At the HSE06 level, AlInNSb (P-4m2) shows a calculated band gap of 0.00 eV.
According to r²SCAN, MgC2 (C2/c) has a calculated band gap of 3.32 eV.
At the PBE level, AlFeCrSb (P21) (-1% uniaxial strain along [001]) shows a calculated band gap of 0.00 eV.
According to PBEsol, SnCdNa2Se4 (C2/m) (-1.5% biaxial strain in the (010) plane) has a calculated band gap of 0.20 eV.
At the HSEsol level, TiZrCa2O6 (P4/mmm) (on the lattice of Sr2ZrTiO6) shows a calculated band gap of 3.00 eV.
According to optB88-vdW, AgScRb2Br6 (Fm-3m) (+4.5% biaxial strain in the (111) plane, other dimensions held) has a calculated band gap of 2.70 eV.
According to r²SCAN, Ge2BiSbTe5 (R3m) has a calculated band gap of 0.28 eV.
At the HSE06 level, a sheet of KF shows a calculated band gap of 6.62 eV.
Experiment gives unstrained SiC (β, sphalerite, F-43m) a band gap of 2.3 eV (298 K). According to GW (G₀W₀@PBE), 3C-SiC (F-43m) (+1% biaxial strain in the (001) plane) has a calculated band gap of 2.06 eV.
At the PBE level, ZnMgS2 (Cm) (+1.2% biaxial strain in the (001) plane) shows a calculated band gap of 2.58 eV.
As measured, unstrained BiSeBr (Pnma) has a band gap of 1.5 eV (experimental value quoted from Springer Materials). According to HSE06@PBE, BiSeBr (Pnma) (+0.8% uniaxial strain along [100]) has a calculated band gap of 2.09 eV.
According to HSE06, Ca4GeN4 (P21/c) (+3% biaxial strain in the (010) plane, other dimensions held) has a calculated band gap of 2.32 eV.
According to PBE, a sheet of NbMoS3Se has a calculated band gap of 0.00 eV.
At the PBE level, Li2CdSiSe4 (I-4) (+2.4% biaxial strain in the (001) plane) shows a calculated band gap of 2.39 eV.
According to PBE+D4, CdTe5 (Pmna) has a calculated band gap of 0.00 eV.
Experiment gives SiO2 (phase not stated) a band gap of 9.0 eV (300 K). According to r²SCAN, high quartz (SiO2) has a calculated band gap of 6.27 eV.
When CdZn4S5 (alloy, F-43m) is measured, the band gap is 3.25 eV (film, 190 nm, optical absorption). According to PBE+D3(BJ), CdZn4S5 (R3m) has a calculated band gap of 1.66 eV.
According to TPSS, GeSi4C5 (P3m1) has a calculated band gap of 1.32 eV.
According to HSE06@PBE, Zn3Cs2N2Se (P6/mmm) has a calculated band gap of 0.99 eV.
At the PBE level, MoZrN2 (P-6m2) (+3% biaxial strain in the (0001) plane) shows a calculated band gap of 0.00 eV.
According to HSE06@PBE, Sn3HfS8 (P2/m) (-0.5% biaxial strain in the (001) plane) has a calculated band gap of 0.98 eV.
According to WC, NiLa2SiTe6 (P4/mmm) has a calculated band gap of 0.00 eV.
According to LAK, SnGeO4 (Cmmm) has a calculated band gap of 2.09 eV.
According to PBE, ScInGaN3 (P-3m1) has a calculated band gap of 0.93 eV.